Simulation summary

Compound  Space group  Case  Theory  Remark  Result  experimental value
FeNiTi2O6  R3  +1% biaxial strain in the (0001) plane  SevenNet-0 (machine-learned potential)  -  volume 10.8 Å³ per atom  -
Ta2WCN2  Pm  -  AM05  -  density of states within about 0.2 eV of the Fermi level 0.150 states/eV per atom  -
3R-NbS2  R3m  -  optB88-vdW  -  density of states at the Fermi level 0.990 states/eV per atom; mean Fermi velocity 2.318 10⁵ m/s  -
SiO2  C2/c  -  BKS (force field)  doubtful: it relaxed to a cell whose proportions differ from the given one's by over 8%  volume 13.2 Å³ per atom  volume = 17.22 Å³/atom (diffraction)
Cs2SbCl6  I41/amd  ε_biax = -4.5% in the (100) plane, all other strains zero  MACE-MPA-0 (machine-learned potential)  -  energy relative to the unstrained cell 7.856 meV/atom; mean in-plane stress, positive in tension -0.878 GPa  -
InGa2AlO6  Cm  at 6 gigapascals  DFT-r2SCAN  -  mean electron effective mass 0.26 electron masses  -
SnO  -  free-standing 2D crystal, +1.6% equibiaxial in-plane strain  MACE-MPA-0 (machine-learned potential)  -  energy relative to the unstrained cell 1.711 meV/atom; mean in-plane stress, positive in tension 0.466 N/m  -
KTlBr2  P-3m1  -  DFT-r2SCAN  -  lowest optical phonon at the zone centre (negative if imaginary) 37.95 cm⁻¹  -
CuWO4  P-1  +1% [010] uniaxial strain  DFT-PBE  -  longest distance from O to its first shell of neighbours 2.046 Å; mean transverse strain -0.371 %  -
GeSn5N8  F-43m  -  DFT-PBEsol  -  mean electron effective mass 0.10 electron masses  -
β-NaFeO2-type ZnGeN2  -  -  DFT-PBE  -  mean electron effective mass 0.17 electron masses  -
SnSi4Ge5  I-4  +0.5% [001] uniaxial strain  HSE06@PBE  -  calculated smallest direct gap 1.716 eV  -
CuZnAsCl  Cm  -  PBE+D3(BJ)  -  mean distance from the Cu site to its 4 nearest neighbours 2.389 Å  -
TaZrRuN3  P-6  -  AM05  doubtful: it includes the strain energy of another functional's geometry  formation energy -0.57 eV per atom  -
GeBiSb3Se7  P3m1  -  PET-OMAD-S (machine-learned potential)  doubtful: it includes the strain energy of another functional's geometry  formation energy -0.25 eV per atom  -
HfZrPtP  P21/m  -  MS2  doubtful: it includes the strain energy of another functional's geometry  formation energy -1.13 eV per atom  -
Co3Ir  Pmm2  +3% biaxial strain in the (001) plane  SevenNet-0 (machine-learned potential)  -  volume 12.0 Å³ per atom  -
LaYLu2O6  P-3m1  -  DFT-PBE  -  lowest optical phonon at the zone centre (negative if imaginary) 58.39 cm⁻¹; mean electronic relative permittivity 4.125; long-wavelength refractive index (mean over directions) 2.031; birefringence (extraordinary less ordinary index) -0.038  -
wurtzite BeSe  -  -  HSE06@PBE  -  calculated band gap 4.07 eV  BeSe (adamantine, F-43m): band gap = 4.3 eV (300 K)
wurtzite SiGe  -  ε_biax = +2.4% in the (11-20) plane, all other strains zero  DFT-PBEsol  -  energy relative to the unstrained cell 15.09 meV/atom; mean in-plane stress, positive in tension 4.479 GPa  -
FeCl2  -  free-standing 2D crystal, with the lattice vectors of FeBr2  WC  -  net magnetic moment 1.33 μB per atom  -
Cd3In2SiO8  Cm  biaxially strained by -1% in the (100) plane  DFT-PBE  -  energy relative to the unstrained cell 1.470 meV/atom; mean in-plane stress, positive in tension -1.543 GPa  -
Hf3Co3Ge2Si  P-62m  -  DFT (LDA)  doubtful  net magnetic moment 0.00 μB per atom  -
CoNiPBr  P3m1  -  DFT-PBE  -  net magnetic moment 0.49 μB per atom  -